First-principles data

According to HSE06 hybrid DFT, La3VO6 (lanthanum vanadium oxide) (Cmc21, no. 36) has an electronic permittivity of 4.04, a refractive index of 2.01, a birefringence of 0.038, a reflectance below the gap of 0.113 and an electronic polarisability of 19.2 Å³ per formula unit.

According to HSE06 hybrid DFT, Ba3Si2B6O16 (P-1, no. 2) has an electronic permittivity of 2.82, a refractive index of 1.68, a birefringence of 0.038, a reflectance below the gap of 0.064 and an electronic polarisability of 28.0 Å³ per formula unit.

According to r2SCAN meta-GGA, K2SrBe2F8 (potassium strontium beryllium fluoride) (R-3m, no. 166) (remark: has imaginary modes) has an electronic permittivity of 2.02, a refractive index of 1.42, a birefringence of 0.006, a reflectance below the gap of 0.030, an electronic polarisability of 10.3 Å³ per formula unit and a highest polar longitudinal frequency of 907 cm-1.

According to r2SCAN and r2SCAN+rVV10, Sr3In2As4 (Pnnm) has an electronic permittivity of 9.89, an ionic permittivity of 6.93, a refractive index of 3.15, a birefringence of 0.188, a reflectance below the gap of 0.268 and an electronic polarisability of 45.8 Å³ per formula unit.

According to r2SCAN meta-GGA, chalcopyrite BeSiAs2 (I-42d, no. 122) has an electronic permittivity of 9.64, an ionic permittivity of 0.98, a refractive index of 3.10, a birefringence of 0.017, a reflectance below the gap of 0.263 and an electronic polarisability of 13.4 Å³ per formula unit.

According to HSE06 hybrid DFT, rhombohedral Sn2K2O3 has an electronic permittivity of 4.38, a refractive index of 2.09, a birefringence of 0.171, a reflectance below the gap of 0.125 and an electronic polarisability of 18.8 Å³ per formula unit.

As measured, NaNO2 (Imm2) has a refractive index of 1.631 (single crystal, at 1014 nm, greatest principal value). According to HSE06 hybrid DFT, NaNO2 (Imm2) has an electronic permittivity of 2.13, a refractive index of 1.46, a birefringence of 0.278, a reflectance below the gap of 0.035 and an electronic polarisability of 3.38 Å³ per formula unit.

According to r2SCAN meta-GGA, SrTiF6 (strontium titanium fluoride) (R-3, no. 148) has an electronic permittivity of 2.13, an ionic permittivity of 4.22, a refractive index of 1.46, a birefringence of 0.012, a reflectance below the gap of 0.035 and an electronic polarisability of 8.86 Å³ per formula unit.

According to HSE06 hybrid DFT, KLaO2 (potassium lanthanum oxide) (R-3m, no. 166) has an electronic permittivity of 3.30, a refractive index of 1.82, a birefringence of 0.171, a reflectance below the gap of 0.084 and an electronic polarisability of 7.70 Å³ per formula unit.

At the HSE06 hybrid DFT level, ZnBa2B6O12 (P-1, no. 2) shows an electronic permittivity of 2.69, a refractive index of 1.64, a birefringence of 0.117, a reflectance below the gap of 0.059 and an electronic polarisability of 22.3 Å³ per formula unit.

At the r2SCAN meta-GGA level, BaMg2OsH8 (barium magnesium osmium hydride) (P42/mmc, no. 131) (remark: has imaginary modes) shows an electronic permittivity of 4.22, a refractive index of 2.05, a birefringence of 0.093, a reflectance below the gap of 0.119, an electronic polarisability of 16.5 Å³ per formula unit and a highest polar longitudinal frequency of 1811 cm-1.

At the HSE06 hybrid DFT level, Ca4N2S (Cmcm, no. 63) shows an electronic permittivity of 5.23, a refractive index of 2.29, a birefringence of 0.049, a reflectance below the gap of 0.153 and an electronic polarisability of 18.5 Å³ per formula unit.

According to r2SCAN and HSE06, PdInF6 (palladium indium fluoride) (P-1, no. 2) has an electronic permittivity of 2.77, an ionic permittivity of 3.14, a refractive index of 1.66, a birefringence of 0.058, a reflectance below the gap of 0.062 and an electronic polarisability of 9.61 Å³ per formula unit.

In the lab, ZnO (hexagonal, P63mc) shows a size of the birefringence of 0.016 (at 589 nm). In the lab, ZnO (wurtzite, P63mc) shows an electronic permittivity of 3.73 (300 K, square of refractive index). In the lab, ZnO (zincite, P63mc) shows a refractive index of 2. At the r2SCAN meta-GGA level, ZnO (zinc oxide) (P63mc, no. 186) shows an electronic permittivity of 4.48, an ionic permittivity of 4.74, a refractive index of 2.12, a birefringence of 0.001, a reflectance below the gap of 0.128 and an electronic polarisability of 3.03 Å³ per formula unit.

In experiments on Zn2SnO4 (Fd-3m), the electronic permittivity is 4.13 (film, optical reflectance) and the refractive index is 2. At the r2SCAN meta-GGA level, Zn2SnO4 (P4122) shows an electronic permittivity of 4.09, an ionic permittivity of 6.87, a refractive index of 2.02, a birefringence of 0.001, a reflectance below the gap of 0.114 and an electronic polarisability of 9.81 Å³ per formula unit.

At the r2SCAN meta-GGA level, Sr2InGaO5 (strontium indium gallium oxide) (Cmc21, no. 36) shows an electronic permittivity of 3.84, an ionic permittivity of 8.93, a refractive index of 1.96, a birefringence of 0.077, a reflectance below the gap of 0.105 and an electronic polarisability of 14.3 Å³ per formula unit.

Experiment gives HfTiO4 (orthorhombic, Pbcn) a refractive index of 2.08 (film, at 550 nm, as deposited, XPS Hf:Ti 0.48:0.52). At the r2SCAN meta-GGA level, HfTiO4 (hafnium titanium oxide) (I-4m2, no. 119) (remark: has imaginary modes) shows an electronic permittivity of 4.94, a refractive index of 2.22, a birefringence of 0.122, a reflectance below the gap of 0.144, an electronic polarisability of 10.3 Å³ per formula unit and a highest polar longitudinal frequency of 813 cm-1.

According to HSE06 hybrid DFT, RbCdZrF7 (Cmcm) has an electronic permittivity of 2.17, a refractive index of 1.47, a birefringence of 0.018, a reflectance below the gap of 0.037 and an electronic polarisability of 10.8 Å³ per formula unit.

At the HSE06 hybrid DFT level, La2MnVS6 (lanthanum manganese vanadium sulfide) (P21/c, no. 14) shows an electronic permittivity of 10.5, a refractive index of 3.24, a birefringence of 0.550, a reflectance below the gap of 0.279 and an electronic polarisability of 38.2 Å³ per formula unit.

At the HSE06 hybrid DFT level, BaAgAuS2 (barium silver gold sulfide) (Cmme, no. 67) shows an electronic permittivity of 6.79, a refractive index of 2.61, a birefringence of 0.149, a reflectance below the gap of 0.198 and an electronic polarisability of 18.4 Å³ per formula unit.

According to HSE06 hybrid DFT, GaFeSbO6 (C2/c, no. 15) has an electronic permittivity of 7.26, a refractive index of 2.70, a birefringence of 1.495, a reflectance below the gap of 0.210 and an electronic polarisability of 15.6 Å³ per formula unit.

At the r2SCAN and r2SCAN+rVV10 level, Hg(IO3)2 (P21) shows an electronic permittivity of 4.49, an ionic permittivity of 9.45, a refractive index of 2.12, a birefringence of 0.103, a reflectance below the gap of 0.129 and an electronic polarisability of 17.9 Å³ per formula unit.

According to r2SCAN and r2SCAN+rVV10, HgCdS2 (R3m) has an electronic permittivity of 7.61, an ionic permittivity of 7.01, a refractive index of 2.76, a birefringence of 0.076, a reflectance below the gap of 0.219 and an electronic polarisability of 16.6 Å³ per formula unit.

According to r2SCAN+rVV10 and HSE06, C16H12CoN8 (P-1) has an electronic permittivity of 3.03, an ionic permittivity of 0.85, a refractive index of 1.74, a birefringence of 0.551, a reflectance below the gap of 0.073 and an electronic polarisability of 37.3 Å³ per formula unit.